Calculated properties

α-Si3N4 in P31c by revPBE+D3(BJ) → calculated band gap 4.71 eV; vs measured: optical gap 5.6 eV (powder, diffuse reflectance edge)